Computed values

With r2SCAN, we obtain for Zn4Pt4AgCuLa2 in P2/m an average distance from Ag to its 8 nearest neighbors of 2.711 Å and an average distance from Cu to its 8 nearest neighbors of 2.620 Å. With LAK, we obtain for L12 Fe3Ga in Pm-3m an electronic DOS in a window of about ±0.2 eV centered on the Fermi energy of 0.626 states/eV per atom, a ⟨v_F⟩ of 3.673 10⁵ m/s, a spin polarisation near the Fermi level of -45.63 % and a maximum site-projected spin moment of 2.802 μB. In the lab, Fe3Ga (Fm-3m) shows an ordered moment of 1.7 μB (for Fe).